Simulation summary

BiSb5Te9, ultrathin sheet by HSE06@PBE -> calculated E_gap 1.06 eV
AgAuPd6Sn4 [P-3m1, no. 164] by DFT (PBE) -> calculated E_gap 0.00 eV
HfSe8Si2Zr [Pmm2, no. 25], at 7.5 GPa by HSE03 -> calculated E_gap 0.00 eV
Ge5SiSn2 [P3m1, no. 156], -0.8% biaxial strain in the (0001) plane by PBE0 (remark: doubtful: the step to a band edge, which was taken from another method's bands, may not hold here) -> calculated E_gap 0.00 eV
Mn2SeTe [P2/m, no. 10], +1.5% uniaxial strain along [001] by hybrid DFT (HSE06) -> calculated E_gap 1.16 eV [lab value: Mn2SeTe (alloy, P63mc): band gap 2.7 eV (film, UV-visible optical transmission)]
Al2GaInO6 [Cm, no. 8], +0.5% biaxial strain in the (001) plane by HSE06@PBE -> calculated E_gap 4.45 eV
HfS8Sn3 [R-3m, no. 166], -1% uniaxial strain along [1-100] by HSE06@PBE (remark: doubtful: the k-points may have missed a band edge, or a crossing of bands) -> calculated E_gap 1.50 eV
CdZn3O4 [Amm2], on the lattice of MgZn3O4 by WC -> calculated E_gap 0.43 eV [lab value: CdZn3O4 (alloy, P63mc): band gap 2.46 eV (film, near-band-edge luminescence)]
MoSi8W3 [C2/m, no. 12], at 5 GPa by DFT (PBE) -> calculated E_gap 0.00 eV
MoS4W, ultrathin sheet, -1.5% biaxial strain in its plane by HSE06@PBE -> calculated E_gap 2.39 eV
AgP2SbSe6 [C2, no. 5] by HSE06@PBE -> calculated E_gap 1.62 eV
tetragonal barium metatitanate, -4.5% uniaxial strain along [001] by B3LYP -> calculated E_gap 3.48 eV [lab value: BaTiO3 (P4mm): band gap 3.3 eV (n-type)]
AgZr3 [Pm-3m, no. 221], -1.5% biaxial strain in the (001) plane by DFT (PBE) -> calculated E_gap 0.00 eV
GeBiSb3Se7 [P3m1] by optB86b-vdW (remark: doubtful: the gap is so narrow that the bands may be crossed or inverted) -> calculated E_gap 0.06 eV
MgO2Zn [P-4m2, no. 115], -1% biaxial strain in the (001) plane by PBEsol0 -> calculated E_gap 4.42 eV [lab value: Mg0.5Zn0.5O (alloy): band gap 4.5 eV (film)]
BaO6PbTi2 [Pmm2, no. 25], +0.8% biaxial strain in the (010) plane by hybrid DFT (HSE06) -> calculated E_gap 3.29 eV
AlGaHfMoO8 [Cm, no. 8], -1.2% biaxial strain in the (010) plane by GLLB-SC -> calculated E_gap 3.31 eV
CdCs2I6Sn [P4/m, no. 83], +1.5% biaxial strain in the (100) plane by GLLB-SC -> calculated E_gap 1.30 eV
IrNi2RuSi4 [Pm, no. 6], at 6 GPa by DFT (r2SCAN) -> calculated E_gap 0.00 eV
Se3SnTl2 [P-1, no. 2] by HSE06@PBE -> calculated E_gap 1.13 eV [lab value: Se3SnTl2 (Pnma): band gap 1.3 eV]
La2O5Re [P4/n, no. 85] by DFT (PBEsol) -> calculated E_gap 0.80 eV
NaS2 [P63/mmc] by vdW-DF-C09 -> calculated E_gap 0.00 eV
brookite TiO2 [Pbca] by PBE0 -> calculated E_gap 4.62 eV [lab value: band gap 3.3 eV (brookite)]
AuPd4In3 [P-6m2] by PBE+SOC -> calculated E_gap 0.00 eV
Fe3NiP4 [Pm, no. 6], +3% uniaxial strain along [100] by PW91 -> calculated E_gap 0.00 eV
Ag2K2SeTe [P4mm, no. 99], +2.4% uniaxial strain along [001] by HSE06@PBE -> calculated E_gap 1.36 eV
MgO2Sn [P4mm, no. 99], at 6 GPa by PBE0@PBE -> calculated E_gap 2.23 eV
ZrHfO4 [P4/mmm], at 5 GPa by HSE06@PBE -> calculated E_gap 5.38 eV
Fe2MnNi9 [P4/mmm, no. 123], +0.8% biaxial strain in the (001) plane by DFT (PBEsol) -> calculated E_gap 0.00 eV
lead zirconate titanate 50/50 (Pb2ZrTiO6) [Pmm2, no. 25] by hybrid DFT (HSE06) -> calculated E_gap 3.69 eV
manganese monophosphide (MnP) [Pnma, no. 62] by AM05 -> calculated E_gap 0.00 eV [lab value: band gap 0 eV (a metal, no gap)]
BiSbZr6 [P-6m2, no. 187] by DFT (PBE) -> calculated E_gap 0.00 eV